First-principles data

compound & symmetry & case & functional & remark & result & experiment \\
\hline
TlScRbCsCl$_{6}$ & #216 & - & rSCAN & doubtful: it includes the strain energy of another functional's geometry & enthalpy of mixing ΔH$_{mix}$ from the Fm$\bar{3}$m end members Cs$_{2}$ScTlCl$_{6}$ and Rb$_{2}$ScTlCl$_{6}$ 0.096 meV per atom & - \\
O3-CoNaO$_{2}$ & #166 & - & DFT-PBEsol & - & lattice parameter a 2.890 Å; c-axis lattice parameter 15.38 Å; ρ 5.100 g/cm³; avg. NN distance r$_{NN}$ 2.022 Å; mean bond length at the Co site for 6-fold coordination 1.925 Å & a = 2.886, c = 15.587 Å (O3-type layered, 300 K, hexagonal setting, synchrotron powder XRD) \\
ordered Si$_{0.5}$Ge$_{0.25}$Sn$_{0.25}$ & #156 & neutral Si monovacancy ($\mathrm{V_{Si}}$) (next to 1 Ge and 3 Sn), pure-element reservoirs, 36-atom supercell & SCAN & doubtful: it includes the strain energy of another functional's geometry & E$_{f}$ 1.10 eV & - \\
Al$_{2}$Ga$_{2}$PN$_{3}$(110) surface & #42 & 9.5 Å thin film & HSE06@PBE & - & theoretical band-gap energy 1.70 eV & - \\
ordered Ga$_{0.25}$Al$_{0.75}$As & #38 & - & PET-OMAD-S (machine-learned potential) & - & mean atomic volume 22.9 Å³/atom & - \\
FeTa & #221 & - & PET-OMat-S (machine-learned potential) & - & mean atomic volume 14.4 Å³/atom & - \\
TiCdCu2S4(100) slab & No. 121 & 10.9 Å thin film & DFT-PBE & - & VBM depth below vacuum 6.28 eV & - \\
InAlS3 & Cm & - & r²SCAN+D4 & - & hole eff. mass (directional harmonic avg.) 0.780 m₀ & - \\